{"compound": "ordered Cd₀.₅Zn₀.₅S", "space_group": "No. 160", "method": "AM05+U", "orientationally averaged electronic relative permittivity εr,∞": 5.851, "static refractive index n(0) averaged over directions": 2.419}
{"compound": "SrAl₂TiO₆", "space_group": "No. 155", "system": "6 GPa", "method": "DFT (r2SCAN)", "calculated lowest direct band-gap energy E_dir [eV]": 2.192}
{"compound": "Cr₃Si", "space_group": "No. 225", "system": "under biaxial strain of +2% in the (110) plane", "method": "MS2", "remark": "doubtful", "DOS near EF (about ±0.2 eV) [states/eV per atom]": 0.418, "average band velocity magnitude at EF [10⁵ m/s]": 3.142, "spin polarization P close to the Fermi level [%]": -96.17, "largest local magnetic moment (spin contribution) [μB]": 1.699, "total energy per atom referenced to zero strain [meV atom⁻¹]": 11.53, "avg. in-plane stress (+ = tension) [GPa]": 7.815}
{"compound": "Zr₃CN", "space_group": "No. 148", "system": "under biaxial strain of -3% in the (0001) plane", "method": "DFT (PBEsol)", "DOS near EF (about ±0.2 eV) [states/eV per atom]": 0.669, "total energy per atom referenced to zero strain [meV atom⁻¹]": 33.38, "avg. in-plane stress (+ = tension) [GPa]": -12.57}
{"compound": "PtPdSi₂", "space_group": "No. 31", "method": "DFT (r2SCAN)", "a-axis length [Å]": 3.544, "b-axis length [Å]": 5.596, "c-axis lattice parameter [Å]": 6.030, "volumetric mass density [g cm⁻³]": 9.933, "mean nearest-neighbour distance [Å]": 2.428, "min. Pd–1NN distance [Å]": 2.417}
{"compound": "CuPt-ordered Ga2AsSb", "space_group": "R3m", "system": "+1.6% biaxial strain in the (11-20) plane", "method": "DFT (PBEsol)", "strain perpendicular to the (112̄0) plane [%]": -0.893}
{"compound": "ScN", "space_group": "No. 186", "system": "at the lattice parameters of GaN", "method": "hybrid DFT (HSE06)", "calculated bandgap [eV]": 4.15, "experiment": "unstrained ScN (rock salt, Fm-3m): band gap 1.2 eV (ARPES)"}
{"compound": "Mg₂HgZnO₄", "space_group": "No. 99", "method": "WC", "remark": "doubtful: it includes the strain energy of another functional's geometry", "E_form [eV per atom]": -1.92}
{"compound": "Sc₂GaN₃", "space_group": "No. 156", "system": "at the lattice parameters of In₂GaN₃", "method": "DFT (PBEsol)", "bulk modulus B [GPa]": 118}
{"compound": "YInO3", "space_group": "R32", "method": "DFT (PBEsol)", "ε(0)": 14.6, "experiment": "YInO3 (hexagonal, P63cm): static permittivity 10 (298 K, impedance analysis)"}
{"compound": "TaMoSe₂Te₂", "space_group": "No. 187", "method": "rev-vdW-DF2", "a-axis length [Å]": 3.462, "c-axis lattice parameter [Å]": 13.57, "volumetric mass density [g cm⁻³]": 8.133, "mean nearest-neighbour distance [Å]": 2.679, "min. Ta–1NN distance [Å]": 2.782, "longest Ta–neighbour distance in the first coordination sphere [Å]": 2.782}
{"compound": "GeSnSSe", "space_group": "No. 25", "method": "DFT (PBE)", "volume [Å^3/atom]": 25.2}
{"compound": "AgH₄SbO₄", "space_group": "No. 10", "method": "DFT (LDA)", "remark": "doubtful: it includes the strain energy of another functional's geometry", "E_form [eV per atom]": -0.95}
{"compound": "ordered Ge₀.₁Si₀.₉", "space_group": "No. 119", "method": "GFN1-xTB (tight binding)", "calculated bandgap [eV]": 0.46}
{"compound": "MoCo9", "space_group": "P-6m2", "method": "DFT (r2SCAN)", "volume [Å^3/atom]": 11.3}
{"compound": "Li₅HfP₃", "space_group": "No. 15", "system": "under biaxial strain of -1.6% in the (001) plane", "method": "PBE0@PBE", "calculated bandgap [eV]": 2.36}
{"compound": "ScSbSeTe2", "system": "sheet", "method": "PET-OMAD-S (machine-learned potential)", "remark": "without LO-TO splitting", "highest-frequency Γ mode without LO–TO splitting [cm-1]": 244}
{"compound": "CdTiPAs", "space_group": "R3m", "method": "hybrid DFT (HSE06)", "calculated bandgap [eV]": 1.12}
{"compound": "AlIn3N4", "space_group": "Cm", "system": "-2.25% biaxial strain in the (010) plane, other dimensions held", "method": "GFN1-xTB (tight binding)", "total energy per atom referenced to zero strain [meV atom⁻¹]": 9.784, "avg. in-plane stress (+ = tension) [GPa]": -4.554}
{"compound": "ordered In₀.₂₅Ga₀.₇₅Sb", "space_group": "No. 115", "system": "ordered Pmm2 structure", "method": "DFT (r2SCAN)", "energy relative to the P4̄m2 ordering [meV atom⁻¹]": -0.060}
{"compound": "MgZnSSe", "space_group": "No. 156", "system": "under biaxial strain of +1% in the (0001) plane", "method": "DFT (PBE)", "remark": "without LO-TO splitting", "highest-frequency Γ mode without LO–TO splitting [cm-1]": 329}
{"compound": "HgMg₂SeTe₂", "space_group": "No. 119", "method": "DFT (PBE)", "harmonic average of the effective mass of holes over crystal directions [m0]": 0.237, "Voigt–Reuss–Hill shear modulus [GPa]": 13.68, "Hill-averaged Young's modulus [GPa]": 36.55, "c11 [GPa]": 61.08, "c12 [GPa]": 22.51}
{"compound": "BaCu2SnSe4", "space_group": "Ama2", "system": "-2.4% biaxial strain in the (100) plane", "method": "DFT (PBE)", "total energy per atom referenced to zero strain [meV atom⁻¹]": 5.876}
{"compound": "Cd₂HgSeTe₂", "space_group": "No. 156", "method": "DFT (PBEsol)", "remark": "without LO-TO splitting", "highest-frequency Γ mode without LO–TO splitting [cm-1]": 165}
{"compound": "CoMoSi₂", "space_group": "No. 123", "method": "DFT (PBE)", "DOS near EF (about ±0.2 eV) [states/eV per atom]": 0.732, "average band velocity magnitude at EF [10⁵ m/s]": 3.861}
{"compound": "Si₂CGe", "space_group": "No. 156", "system": "uniaxial ε_[11̄00] = +2.25%, ε⊥ = 0", "method": "DFT (PBEsol)", "DOS near EF (about ±0.4 eV) [states/eV per atom]": 0.224, "total energy per atom referenced to zero strain [meV atom⁻¹]": 3.262, "uniaxial normal stress (compression negative) [GPa]": 3.196}
{"compound": "Ti₃VSi₈", "space_group": "No. 38", "system": "under biaxial strain of -0.8% in the (001) plane", "method": "DFT (r2SCAN)", "calculated bandgap [eV]": 0.00}
{"compound": "BN", "space_group": "No. 187", "method": "rev-vdW-DF2", "energy difference ΔE with respect to the P63/mmc phase [meV atom⁻¹]": -2.37}
{"compound": "rutile-type ZrO₂", "method": "DFT (PBE)", "volume [Å^3/atom]": 13.1, "experiment": "ZrO2 (P21/c): volume 11.72 Å³/atom (diffraction)"}
{"compound": "ZrGe3O8", "space_group": "C222", "system": "+0.5% biaxial strain in the (001) plane", "method": "PET-OMat-S (machine-learned potential)", "volume [Å^3/atom]": 11.8}
{"compound": "CsP₄F₁₃", "space_group": "No. 82", "system": "-0.75% [001] uniaxial strain", "method": "DFT (PBE)", "volume [Å^3/atom]": 18.9}
{"compound": "Li2SbOF5", "space_group": "P31", "system": "-0.8% biaxial strain in the (0001) plane", "method": "HSE06@PBE", "calculated bandgap [eV]": 4.48}